DFT results

In experiments on WSSe (alloy, P63/mmc), the optical gap is 1.77 eV (1 layer, micro-photoluminescence peak). GLLB-SC gives WSSe (C2/m, No. 12) a calculated Eg (direct) of 1.750 eV.